r²SCAN+rVV10 shifted to the HSE06 gap run on C7H2Br2FN (P2_1/c) finished: refractive index n (λ → ∞) = 1.86, high-frequency relative permittivity = 3.47, refractive index at a wavelength of 589 nm = 1.92, long-wavelength Δn = 0.511, birefringence Δn at 589 nm = 0.578, V-number = 19
r²SCAN+rVV10 run on Cs2MgBe2Se4 (C2/m) finished: average electron effective mass = 0.73 m_0
r²SCAN shifted to the HSE06 gap run on KCoTiS3 (P2_1/m) finished: refractive index n (λ → ∞) = 3.13, high-frequency relative permittivity = 9.81, refractive index at a wavelength of 589 nm = 2.89, long-wavelength Δn = 1.188, birefringence Δn at 589 nm = 0.747, absorption threshold for vertical transitions at α = 1 μm⁻¹ = 1.00 eV
r2SCAN meta-GGA run on Zr3C2O (C2/m) finished: spectral reflectance R(λ) at 450 nm = 21 %, spectral reflectance R(λ) at 550 nm = 36 %, spectral reflectance R(λ) at 633 nm = 54 %, spectral reflectance R(λ) at 650 nm = 58 %
r2SCAN meta-GGA run on YPdGa (P-62m) finished: EFG Vzz (Y) = -1.75 ×10²¹ V/m², electric field gradient asymmetry η at the yttrium nucleus = 0.84, EFG Vzz (Ga) = -2.05 ×10²¹ V/m², electric field gradient asymmetry η at the gallium nucleus = 0.52, modulus of the gallium nuclear quadrupole coupling e²Qq/h = 8.46 MHz, maximum gallium nuclear quadrupole resonance (NQR) frequency = 4.42 MHz
r2SCAN meta-GGA run on TaPd12Zn3 (P4/mmm) finished: ε′(633 nm) = -8.4, imaginary part of the dielectric function at 633 nm = 32
r2SCAN meta-GGA run on ScWB2 (P2/c) finished: ρλ along the worst axis = 20.5 ×10⁻¹⁶ Ω m²
r2SCAN meta-GGA run on Ba4AgBi3O12 (Im-3m) (remark: metallic, and in good metals electrons carry most of the heat) finished: B/G = 2.03, longitudinal wave velocity = 4.99 km s⁻¹, transverse sound velocity = 2.72 km s⁻¹, average speed of sound = 3.03 km s⁻¹, Debye temp. = 360 K, κph,min = 0.92 W/(m K)
r2SCAN meta-GGA run on HgRuF6 (P-1) finished: ⟨μ_spin(Ru)⟩ including induced moments = 2 Bohr magnetons
r²SCAN+rVV10 run on C16H13NO2S (Cc) finished: nearest-neighbour C–H distance = 1.08 Å, nearest-neighbour C–N distance = 1.16 Å, nearest-neighbour C–O distance = 1.36 Å, C–C nearest-neighbor distance = 1.37 Å, nearest-neighbour C–S distance = 1.75 Å
r²SCAN shifted to the HSE06 gap run on K3Li2CuF8 (P-3m1) finished: calculated energy difference ΔE (absorption onset minus band gap) = 0.01 eV, absorption threshold for vertical transitions at α = 10 μm⁻¹ = 2.28 eV, optical absorption coefficient for vertical transitions at a wavelength of 589 nm = 0.00 per μm, theoretical maximum power conversion efficiency of a 0.5 μm thick solar cell from direct absorption = 16.0 %
r2SCAN meta-GGA run on DyAgSb2 (P4/nmm) finished: volume per atom = 24.4 Å³/atom [experimental value: volume = 23.78 Å³/atom (diffraction)]
r2SCAN meta-GGA run on CaEu2Ag3Pb3 (P-6m2) finished: plasma energy = 1.96 eV, r.m.s. Fermi speed = 2.89 ×10⁵ m/s, ρ0λ product = 41.6 ×10⁻¹⁶ Ω m², minimum unscreened plasma frequency = 1.49 eV, ωp,max = 2.15 eV, best-axis ρλ = 35.8 ×10⁻¹⁶ Ω m²
r2SCAN meta-GGA run on Ca2HfZrO6 (P21/c) finished: elastic modulus c44 = 99.3 GPa, elastic modulus c55 = 87.7 GPa, elastic modulus c66 = 103 GPa, elastic modulus c15 = -0.2 GPa, elastic modulus c25 = 0.7 GPa, elastic modulus c35 = -0.6 GPa
r2SCAN meta-GGA run on Pd2Pt4Ag (C2/m) finished: volume per atom = 15.4 Å³/atom
r²SCAN+U run on Sr6BiFe(BO3)6 (R-3) finished: elastic modulus c15 = 6.4 GPa
r2SCAN meta-GGA run on UAsS (P4/nmm) (remark: metallic, and in good metals electrons carry most of the heat) finished: B/G = 1.47, longitudinal wave velocity = 4.29 km s⁻¹, transverse sound velocity = 2.57 km s⁻¹, average speed of sound = 2.84 km s⁻¹, Debye temp. = 304 K, κph,min = 0.68 W/(m K)
r2SCAN meta-GGA run on V2PdPt (Cmmm) finished: V-3d N(EF) per eV per V atom = 1.28, Pd-4d N(EF) per eV per Pd atom = 0.43, Pt-5d N(EF) per eV per Pt atom = 0.39
HSE06 hybrid DFT run on CdNiGa4O8 (R3m) finished: highest Ni on-site moment magnitude within atom-centered spheres = 1.69 Bohr magnetons
r²SCAN+rVV10 run on LaMnInTe3 (Cmcm) finished: average net Bader charge per La atom = 1.71 e, average net Bader charge per Mn atom = 0.86 e, average net Bader charge per In atom = 0.58 e, average net Bader charge per Te atom = -1.05 e
r2SCAN meta-GGA run on La11Mg9Ni4 (Cmmm) finished: formation energy from the elements = -0.18 eV/atom
r2SCAN meta-GGA run on Sc2Co2Sn (Cmmm) finished: compression modulus = 97 GPa
r²SCAN+rVV10 run on Cs5ClF4 (C2/m) finished: electron density-of-states effective mass = 0.55 m_0, effective density of states at the conduction band edge at room temperature = 1e+19 per cm³, energy offset of the second conduction band from the first = 0.64 eV, effective mass of a hole (m*h) = 7.9 m_0, mh* (DOS) = 12 m_0, effective density of states in the valence band at room temperature = 1e+21 per cm³
r2SCAN meta-GGA run on Sr2TbRuO6 (P21/c), 99Ru Mössbauer spectrum finished: isomeric shift of ruthenium referred to Ru metal = 0.08 mm/s, Ru quadrupole coupling constant = 0.04 mm/s, EFG Vzz (Ru) = 0.56 ×10²¹ V/m², electric field gradient asymmetry η at the ruthenium nucleus = 0.84